- NaKCl2(11-20) surface (R-3m, #166), 4.3 Å thick: DFT-PBE E_vac − E_CBM 1.67 eV
- CuAl2-type Ta2Ni: DFT-PBE a 6.233 Å, c-axis lattice parameter 4.860 Å, density 14.80 g/cm^3, ⟨d_NN⟩ 2.571 Å, mean separation ⟨d⟩ between nickel and its 10 closest neighbors 2.600 Å; vs observed: a = 6.216, c = 4.872 Å (diffraction)
- Si (I41/amd), neutral Si vacancy, under +1% of biaxial strain in the (001) plane, 32-atom cell: optB88-vdW theoretical E_LUMO − E_HOMO 0.000 eV
- BaSrHf2O6(100) surface (I-42m, #121), 11.7 Å thick: vdW-DF-C09 ionisation energy 5.62 eV
- ZrTiSi2 (Pmc2_1, #26): PET-OMat-S (machine-learned potential) volume per atom 16.5 Å3/atom
- Zr3Ta3Al2C4 (P-3m1), neutral Ta vacancy (6-fold site), 36-atom cell, from the pure elements: PET-OMAD-S (machine-learned potential) formation energy E_f 6.90 eV
- MgZnO2 (P3m1), neutral O vacancy (site 5 of 6), 36-atom cell, from the pure elements: PBE+D3 (remark: doubtful: it includes the strain energy of another functional's geometry) formation energy E_f 5.17 eV
- A15 Nb3Ge (Pm-3n): DFT (LDA) volume per atom 16.2 Å3/atom; vs observed: volume = 17.25 Å³/atom (diffraction)